{"compound": "VRuCoGa", "space_group": "P4mm", "method": "mBEEF", "near-Fermi-level density of states (DOS, window half-width ≈ 0.2 eV) [states/eV per atom]": 0.569, "mean Fermi velocity ⟨v_F⟩ [10⁵ m/s]": 2.026, "spin polarization around the Fermi energy [%]": 84.09, "maximum spin magnetic moment on a single atom [Bohr magnetons]": 1.179}
{"compound": "trigonal IrAgCu2Al4", "space_group": "P3m1, #156", "system": "uniaxial strain ε = +1.6% along [0001]", "method": "MN12-L", "near-Fermi-level density of states (DOS, window half-width ≈ 0.2 eV) [states/eV per atom]": 0.222}
{"compound": "hexagonal PtMo2Se2Te4", "space_group": "P-6m2, #187", "system": "-2% (0001) biaxial strain", "method": "HSE06 hybrid DFT", "near-Fermi-level density of states (DOS, window half-width ≈ 0.2 eV) [states/eV per atom]": 0.259}
{"compound": "Heusler MnCo2Si", "system": "(001) plane strained biaxially by +2.4%, remaining dimensions unchanged", "measured": "unstrained MnCo2Si (Heusler, Fm-3m): ordered moment 3.57 μB (for Mn)", "method": "DFT-LDA", "near-Fermi-level density of states (DOS, window half-width ≈ 0.2 eV) [states/eV per atom]": 0.347, "mean Fermi velocity ⟨v_F⟩ [10⁵ m/s]": 4.618, "spin polarization around the Fermi energy [%]": 76.41, "maximum spin magnetic moment on a single atom [Bohr magnetons]": 2.905, "E_strain [meV/atom]": 20.51, "mean in-plane normal stress in the tension-positive convention [GPa]": 12.36}
{"compound": "CdPt2Al", "space_group": "P4/mmm", "system": "on the lattice of MgPt2Al", "method": "rSCAN", "near-Fermi-level density of states (DOS, window half-width ≈ 0.2 eV) [states/eV per atom]": 0.351, "mean Fermi velocity ⟨v_F⟩ [10⁵ m/s]": 7.033}
{"compound": "tetragonal ZrNb2Mn", "space_group": "P4/mmm, #123", "system": "+4.5% [110] uniaxial strain, lateral dimensions fixed", "method": "DFT (PBEsol)", "near-Fermi-level density of states (DOS, window half-width ≈ 0.2 eV) [states/eV per atom]": 0.991, "mean Fermi velocity ⟨v_F⟩ [10⁵ m/s]": 3.535, "E_strain [meV/atom]": 19.76, "longitudinal stress in uniaxial tension (+) or compression (−) [GPa]": 8.513}
{"compound": "tetragonal Ta2Co", "space_group": "I4/mcm, #140", "system": "uniaxial strain ε = +1.6% along [001]", "method": "r2SCAN meta-GGA", "remark": "doubtful: the average over energy may be far from the value at the Fermi level itself, and can even change the other way", "near-Fermi-level density of states (DOS, window half-width ≈ 0.2 eV) [states/eV per atom]": 0.863}
{"compound": "tetragonal Sc4MoIr3", "space_group": "I4/mmm, #139", "method": "HSE06 hybrid DFT", "near-Fermi-level density of states (DOS, window half-width ≈ 0.2 eV) [states/eV per atom]": 0.412}
{"compound": "ZrTe", "space_group": "P-6m2", "system": "-3% uniaxial strain along [1-100]", "method": "AM05", "near-Fermi-level density of states (DOS, window half-width ≈ 0.2 eV) [states/eV per atom]": 0.151, "mean Fermi velocity ⟨v_F⟩ [10⁵ m/s]": 3.195}
{"compound": "tetragonal TiCo2Sn", "space_group": "P4/mmm, #123", "system": "-0.5% (001) biaxial strain", "measured": "unstrained TiCo2Sn (Fm-3m): ordered moment 1.03 μB (for Co, Moment per Co)", "method": "HSE06 hybrid DFT", "remark": "doubtful", "near-Fermi-level density of states (DOS, window half-width ≈ 0.2 eV) [states/eV per atom]": 0.149, "spin polarization around the Fermi energy [%]": 60.78, "maximum spin magnetic moment on a single atom [Bohr magnetons]": 1.526}
{"compound": "tetragonal Fe2VCSn", "space_group": "P4/mmm, #123", "method": "rMGGAC", "remark": "not the ground state", "near-Fermi-level density of states (DOS, window half-width ≈ 0.2 eV) [states/eV per atom]": 0.640, "spin polarization around the Fermi energy [%]": -70.72, "maximum spin magnetic moment on a single atom [Bohr magnetons]": 2.368}
{"compound": "PtCo", "space_group": "R-3m", "system": "on the lattice of PtRu", "measured": "PtCo (P4/mmm): ordered moment 1.7 μB (for Co, on a powder)", "method": "DFT-LDA", "near-Fermi-level density of states (DOS, window half-width ≈ 0.2 eV) [states/eV per atom]": 1.227, "mean Fermi velocity ⟨v_F⟩ [10⁵ m/s]": 3.560, "spin polarization around the Fermi energy [%]": -67.22, "maximum spin magnetic moment on a single atom [Bohr magnetons]": 1.875}
{"compound": "monoclinic Sn2SiGe5C2", "space_group": "Cm, #8", "method": "DFT-LDA", "near-Fermi-level density of states (DOS, window half-width ≈ 0.2 eV) [states/eV per atom]": 0.086}
{"compound": "monoclinic Ba3Al2In4", "space_group": "C2/m, #12", "system": "pressure: 6 GPa", "method": "DFT-LDA", "near-Fermi-level density of states (DOS, window half-width ≈ 0.2 eV) [states/eV per atom]": 0.506}
{"compound": "AlB2-type uranium disilicide", "system": "+3% (10-10) biaxial strain", "method": "MS-B86bl", "near-Fermi-level density of states (DOS, window half-width ≈ 0.2 eV) [states/eV per atom]": 1.615, "mean Fermi velocity ⟨v_F⟩ [10⁵ m/s]": 1.843, "spin polarization around the Fermi energy [%]": 49.45, "maximum spin magnetic moment on a single atom [Bohr magnetons]": 1.673, "E_strain [meV/atom]": 15.11, "mean in-plane normal stress in the tension-positive convention [GPa]": 4.652}
{"compound": "A15 Nb3Si", "system": "uniaxial strain ε = +2.4% along [001]", "method": "AM05", "near-Fermi-level density of states (DOS, window half-width ≈ 0.2 eV) [states/eV per atom]": 1.209}
{"compound": "hexagonal ordered Hf0.5Zr0.5", "space_group": "P-6m2, #187", "system": "+3% (0001) biaxial strain", "method": "DFT-LDA", "near-Fermi-level density of states (DOS, window half-width ≈ 0.2 eV) [states/eV per atom]": 0.977, "mean Fermi velocity ⟨v_F⟩ [10⁵ m/s]": 2.938, "E_strain [meV/atom]": 20.49, "mean in-plane normal stress in the tension-positive convention [GPa]": 5.126}
{"compound": "L12 Pt3In", "space_group": "Pm-3m, #221", "method": "MS2", "near-Fermi-level density of states (DOS, window half-width ≈ 0.2 eV) [states/eV per atom]": 0.723, "mean Fermi velocity ⟨v_F⟩ [10⁵ m/s]": 4.033}
{"compound": "ScGe2", "space_group": "Cmcm", "system": "+2.25% shear strain between [100] and [001]", "method": "HSE06 hybrid DFT", "near-Fermi-level density of states (DOS, window half-width ≈ 0.2 eV) [states/eV per atom]": 0.316, "E_strain [meV/atom]": 2.375, "τ_shear [GPa]": 1.896}
{"compound": "AsSe", "space_group": "P63/mmc", "system": "at 4.5 GPa", "method": "DFT-LDA", "remark": "doubtful", "near-Fermi-level density of states (DOS, window half-width ≈ 0.2 eV) [states/eV per atom]": 0.521}
{"compound": "orthorhombic Pd4NiCuSn2", "space_group": "Pmmm, #47", "method": "MS-PBEl", "near-Fermi-level density of states (DOS, window half-width ≈ 0.2 eV) [states/eV per atom]": 0.380}
{"compound": "cubic Ag7Al", "space_group": "Fm-3m, #225", "method": "WC", "near-Fermi-level density of states (DOS, window half-width ≈ 0.2 eV) [states/eV per atom]": 0.211}
{"compound": "cubic Pb3SnO", "space_group": "Pm-3m, #221", "method": "DFT (PBEsol)", "near-Fermi-level density of states (DOS, window half-width ≈ 0.2 eV) [states/eV per atom]": 0.208}
{"compound": "hexagonal nickel trialuminide (NiAl3)", "space_group": "P63/mmc, #194", "method": "rSCAN", "near-Fermi-level density of states (DOS, window half-width ≈ 0.2 eV) [states/eV per atom]": 0.450}
{"compound": "orthorhombic WRuCoAl", "space_group": "Pmmm, #47", "method": "r2SCAN meta-GGA", "near-Fermi-level density of states (DOS, window half-width ≈ 0.2 eV) [states/eV per atom]": 0.302, "mean Fermi velocity ⟨v_F⟩ [10⁵ m/s]": 5.487, "spin polarization around the Fermi energy [%]": 48.96, "shear modulus (VRH average) [GPa]": 118.2, "VRH-averaged elastic modulus E [GPa]": 305.4, "maximum spin magnetic moment on a single atom [Bohr magnetons]": 1.538}
{"compound": "tetragonal CrTa2CN2", "space_group": "I4/mmm, #139", "method": "v2-sregTM", "near-Fermi-level density of states (DOS, window half-width ≈ 0.2 eV) [states/eV per atom]": 0.349, "spin polarization around the Fermi energy [%]": 7.14, "maximum spin magnetic moment on a single atom [Bohr magnetons]": 1.831}
{"compound": "monoclinic BiVSe4", "space_group": "C2/m, #12", "system": "cell parameters taken from BiTaSe4", "method": "BEEF-vdW", "near-Fermi-level density of states (DOS, window half-width ≈ 0.2 eV) [states/eV per atom]": 0.735, "spin polarization around the Fermi energy [%]": 50.58, "maximum spin magnetic moment on a single atom [Bohr magnetons]": 0.879}
{"compound": "PbGe3C2", "space_group": "P3m1", "system": "-2.25% biaxial strain in the (11-20) plane, other dimensions held", "method": "DFT (PBEsol)", "near-Fermi-level density of states (DOS, window half-width ≈ 0.2 eV) [states/eV per atom]": 0.146, "E_strain [meV/atom]": 12.95, "mean in-plane normal stress in the tension-positive convention [GPa]": -5.411}
{"compound": "tetragonal Ti2Cu2Co2ZnAl", "space_group": "P-4m2, #115", "method": "PBEsol+SOC", "near-Fermi-level density of states (DOS, window half-width ≈ 0.2 eV) [states/eV per atom]": 0.926}
{"compound": "tetragonal Ba2NiP2", "space_group": "I4/mmm, #139", "method": "DFT (PBEsol)", "remark": "doubtful: the average over energy may be far from the value at the Fermi level itself, and can even change the other way", "near-Fermi-level density of states (DOS, window half-width ≈ 0.2 eV) [states/eV per atom]": 0.857}
{"compound": "monoclinic Ag2AuIn4", "space_group": "C2/m, #12", "method": "HSE06 hybrid DFT", "near-Fermi-level density of states (DOS, window half-width ≈ 0.2 eV) [states/eV per atom]": 0.315}
{"compound": "Li3Mg", "space_group": "I4/mmm", "method": "r2SCAN meta-GGA", "near-Fermi-level density of states (DOS, window half-width ≈ 0.2 eV) [states/eV per atom]": 0.418, "mean Fermi velocity ⟨v_F⟩ [10⁵ m/s]": 9.051}